First-principles data

Q: What does rev-vdW-DF2 give for a two-dimensional crystal of manganese nickel selenide (MnNiSe2) (No. 160) (2 layers)?
A: The net spin moment is 0.8 Bohr magnetons per atom.

Q: What does PBEsol give for lead on the aluminum site in aluminum gallium oxide (AlGaO3) (No. 2) (1 in 6)?
A: The highest spin moment of any atom is 0.206 Bohr magnetons.

Task: estimate the LDA result for palladium iridium silicide (PdIr3Si8) (No. 65).
Answer: mean atomic volume 15 Å^3/atom

Task: estimate the PBE result for copper indium oxide (CuIn5O8) (No. 216).
Answer: lattice constant a 9.176 Å

Task: estimate the r2SCAN result for a (001)-oriented surface of cadmium chloride (CdCl2) (No. 58) (5.8 Å film).
Answer: γ_surf 0.4 J/m²

Task: estimate the PBE result for L10 CoPt (P4/mmm).
Answer: ΔE_f -0.1 eV per atom

Task: estimate the PBE result for a (11-20)-oriented surface of magnesium mercury zinc telluride (MgHgZnTe3) (No. 156) (6.7 Å film).
Answer: EA 3.3 eV

Task: estimate the LDA result for SnGe2SeTe2(11-20) surface (No. 156) (6.4 Å film) (remark: doubtful: the cell's symmetry or starting geometry may have kept it from a lower structure).
Answer: γ_surf 0.5 J/m²

Task: estimate the r²SCAN+D3(BJ)-ATM result for a two-dimensional crystal of 4H-GaSe (2 layers).
Answer: directional harmonic mean hole mass ⟨1/m_h*⟩⁻¹ 2.287 m₀

Task: estimate the r2SCAN result for cobalt nickel arsenide (CoNiAs2) (No. 164).
Answer: D(E) averaged from about 0.2 eV below to about 0.2 eV above E_F 0.616 states/eV per atom and mean carrier speed at the Fermi energy 4.627 10⁵ m/s

Q: What does PBE give for titanium tantalum silicide (TiTaSi4) (No. 13) (remark: doubtful: it includes the strain energy of another functional's geometry)?
A: The ΔE_f is -0.5 eV per atom.

Q: What does PBEsol+SOC give for scandium on the zirconium site in intermetallic ZrMo2 (No. 141) (under -0.8% of biaxial strain in the (001) plane, 12.5% Sc)?
A: The D(E) averaged from about 0.4 eV below to about 0.4 eV above E_F is 0.661 states/eV per atom.

Task: estimate the PBE result for a (100) film of WMoSi4 (about 8 Å thick ({001} on the underlying tetragonal axes), with Al for the outermost Si).
Answer: D(E) averaged from about 0.2 eV below to about 0.2 eV above E_F 0.769 states/eV per atom

Task: estimate the r2SCAN result for the (10-10) surface of CoAu3Cu2Sn6 (P-3m1) (7.2 Å film) (remark: doubtful: it includes the strain energy of another functional's geometry).
Answer: γ_surf 0.8 J/m²

Q: What does PET-OMat-S (machine-learned potential) give for intermetallic TiWNi4 (No. 12)?
A: The lowest q = 0 optical phonon frequency ν_opt (minus sign if imaginary) is 126.3 cm-1.

Task: estimate the PBE+D3(BJ) result for antimony on the tellurium site in platinum telluride (PtTe) (No. 166) (12.5% Sb).
Answer: D(E) averaged from about 0.4 eV below to about 0.4 eV above E_F 0.457 states/eV per atom

Task: estimate the LDA result for As substituting for Se (site 2 of 4) in TaMo3S4Se4 (P3m1) (25% As) (remark: doubtful: the average over energy may be far from the value at the Fermi level itself, and can even change the other way).
Answer: D(E) averaged from about 0.4 eV below to about 0.4 eV above E_F 0.409 states/eV per atom

Task: estimate the WC result for a (11-20) film of SrCd2Sb2 (about 9 Å thick).
Answer: ionization energy 4.0 eV

Task: estimate the LAK result for a neutral vacant oxygen site in argutite (GeO2) (24-atom cell, O-rich) (remark: doubtful: it includes the strain energy of another functional's geometry).
Answer: energy of formation 5.2 eV

Task: estimate the r2SCAN result for SnGeO4(100) surface (No. 113) (9.2 Å film).
Answer: EA 6.1 eV

Task: estimate the PBEsol+D3(BJ) result for the (11-20) surface of CdZnO2 (P3m1) (10.1 Å film).
Answer: ionization energy 5.8 eV

Task: estimate the PBE result for epsilon-Fe3Ge.
Answer: D(E) averaged from about 0.2 eV below to about 0.2 eV above E_F 0.652 states/eV per atom, degree of spin polarisation around E_F -25.68 % and highest spin moment of any atom 2.070 Bohr magnetons
When it is measured, the ordered moment is 2 μB (hexagonal kagome, Mn3Sn type, for Fe).

Task: estimate the PBE+D3(BJ) result for P substituting for S (next to 3 Mo) in TaMoS4 (P-6m2) (1 in 16).
Answer: lattice constant a 3.237 Å, cell parameter along the c axis 11.86 Å, average bond length at the dopant site (3 nearest neighbors) 2.420 Å and atomic volume change ΔΩ/Ω_0 -0.680 %

Q: What does AM05 give for ZnTl2I2Cl2 (No. 4)?
A: The mean atomic volume is 33 Å^3/atom.

Task: estimate the r²SCAN+SOC result for S substituting for O in Y2BiO2 (I4/mmm) (25% S).
Answer: D(E) averaged from about 0.4 eV below to about 0.4 eV above E_F 0.178 states/eV per atom

Q: What does HSE03 give for hafnium titanium oxide (HfTiO4) (No. 119)?
A: The calculated band gap E_g is 3.4 eV.
Measurements on HfTiO4 (orthorhombic, Pbcn) find an optical gap of 3.42 eV (film, annealed, indirect allowed transition, XPS Hf:Ti 0.38:0.62, optical absorption).

Task: estimate the PBEsol+D3 result for Li2SiO3(110) surface (No. 36) (14.0 Å film) (remark: doubtful: it includes the strain energy of another functional's geometry).
Answer: γ_surf 1.2 J/m²

Task: estimate the PBE result for germanium on the phosphorus site (next to 3 Ga and 1 In) in indium gallium phosphide (InGa2P3) (No. 8) (under -3.6% of biaxial strain in the (11-20) plane ({110} on the underlying cubic axes), 1 in 12).
Answer: substitutional energy 1.5 eV

Q: What does LDA give for a sheet of 1T-TaS2 (P-3m1) (4 layers)?
A: The D(E) averaged from about 0.2 eV below to about 0.2 eV above E_F is 0.466 states/eV per atom.

Q: What does PBEsol give for a neutral vacant scandium site in scandium aluminum oxide (ScAlO3) (No. 148) (40-atom cell)?
A: The cell spin magnetic moment is 3 Bohr magnetons and the highest spin moment of any atom is 0.470 Bohr magnetons.

Task: estimate the PBE result for indium on the silicon site in hafnium platinum silicide (HfPtSi) (No. 62) (1 in 8).
Answer: lattice constant a 6.633 Å, unit cell dimension b 3.949 Å, cell parameter along the c axis 7.638 Å, average bond length at the dopant site (9 nearest neighbors) 2.796 Å and atomic volume change ΔΩ/Ω_0 2.719 %

Q: What does PBEsol give for Ge5S2Te3(010) surface (No. 8) (6.0 Å film)?
A: The γ_surf is 0.4 J/m².